tetragonal BaGeAs2 [I-42d] | HSE06 | computed direct gap E_g,dir 1.183 eV
monoclinic CaTl2Br4 [C2/m], (100) slab, 18.3 Å film | r2SCAN+SOC | computed direct gap E_g,dir 3.715 eV
tetragonal ScAgTe2 [P-421m] | PBEsol | computed direct gap E_g,dir 0.510 eV
orthorhombic KNaC2 [Pnma], (010) slab, 8.2 Å film | LDA | computed direct gap E_g,dir 3.519 eV
monoclinic In2GaP2Sb [Cm], (010) slab, 4.2 Å film | r2SCAN+SOC | computed direct gap E_g,dir 1.877 eV
monoclinic BiSbSeTe2 [Cm] | r2SCAN+D3(BJ) | computed direct gap E_g,dir 0.332 eV
CsSnSbBr6 [P312] | HSE06 | computed direct gap E_g,dir 3.277 eV
HfSe2 [R-3m] | r2SCAN+D3(BJ) | computed direct gap E_g,dir 1.751 eV [experiment: HfSe2 (1T, P-3m1): smallest direct gap = 2.02 eV (reflectivity)]
Mg2Cd2STe3 [Cm] | PBEsol | computed direct gap E_g,dir 1.189 eV
cubic cadmium hexafluorozirconate [Fm-3m], (001) slab, 12.7 Å film | r2SCAN | computed direct gap E_g,dir 6.345 eV
CsLuTe2 [P63/mmc], (11-20) surface, 11.0 Å film | optB88-vdW | computed direct gap E_g,dir 1.412 eV
PbCd3Se2Te2 [Amm2], (010) surface, 15.1 Å film | HSE06 | computed direct gap E_g,dir 2.236 eV